DFT results

We ran r2SCAN+U on TcCoO₃ (R3c) and found that its mean atomic volume is 10.6 Å^3/atom.
When Co₂Ba₂O₅ (Pmma) is calculated with r2SCAN+U, the mean atomic volume is 16.3 Å^3/atom.
When iron chromium sulfide (C2/m) is calculated with r2SCAN+rVV10, the mean atomic volume is 16.4 Å^3/atom. As measured, FeCr2S4 (Fd-3m) has a volume of 17.83 Å³/atom (diffraction).
We ran DFT (r2SCAN) on titanite-type CaSi₂O₅ (C2/c) and found that its mean atomic volume is 10.0 Å^3/atom. Experimentally, CaSi2O5 (C2/c) has a volume of 10.00 Å³/atom (diffraction).